[r2SCAN meta-GGA] La3AgO5 (Pnma): E_f = -3.02 eV per atom
[DFT (PBEsol)] Ni3Pd4Ga (Im-3m): E_f = -0.17 eV per atom
[r²SCAN+rVV10] CaAlC2 (P-1): E_f = -0.26 eV per atom
[r2SCAN meta-GGA] YTiN (P63/mmc): E_f = -1.10 eV per atom
[r²SCAN+rVV10] Rb4CaCr3Cl12 (R-3): E_f = -2.04 eV per atom
[r²SCAN+rVV10] AlSnN (P3m1): E_f = -0.97 eV per atom
[r²SCAN+rVV10] TaC2O6 (Imma): E_f = -1.97 eV per atom
[r2SCAN meta-GGA] NiPd5P (P4/mmm): E_f = -0.28 eV per atom
[r2SCAN meta-GGA] Cu3VO6 (P-1): E_f = -1.32 eV per atom
[r2SCAN meta-GGA] BaSiBi2 (P21): E_f = -0.54 eV per atom
[r2SCAN meta-GGA] W2Si (I4/mcm): E_f = -0.14 eV per atom
[r2SCAN meta-GGA] CrRhSn2 (Amm2): E_f = -0.19 eV per atom
[r2SCAN meta-GGA] Ba4TiIr2O12 (P63mc): E_f = -2.30 eV per atom
[r2SCAN meta-GGA] Ni2TaSi (P63/mmc): E_f = -0.54 eV per atom
[r2SCAN meta-GGA] SrGa2Sn3 (Cmcm): E_f = -0.26 eV per atom
[r2SCAN meta-GGA] Ca2Si3S (P-3m1): E_f = -1.02 eV per atom
[r2SCAN meta-GGA] LiMgAlIrO6 (C2): E_f = -1.94 eV per atom
[r2SCAN meta-GGA] reidite (ZrSiO4) (I41/a): E_f = -3.35 eV per atom; vs measured: ZrSiO4 (zircon, I41/amd): formation enthalpy -2033.4 kJ/mol
[r2SCAN meta-GGA] Cd3IrO6 (R3): E_f = -1.04 eV per atom
[r²SCAN+rVV10] NiBi3 (Pnma): E_f = 0.01 eV per atom; vs measured: formation enthalpy -8.001 kJ/mol, or -0.02073 eV/atom (298.15 K, solution calorimetry in liquid Bi)
[r²SCAN+rVV10] CuInZrTe4 (C2/m): E_f = -0.62 eV per atom
[r2SCAN meta-GGA] Cs2LiCu2Fe2TaSe8 (P2): E_f = -0.85 eV per atom
[r2SCAN meta-GGA] ZrMo2N4 (Pbcn): E_f = -1.13 eV per atom
[r2SCAN meta-GGA] Ru3Pt3Ga (P-1): E_f = -0.24 eV per atom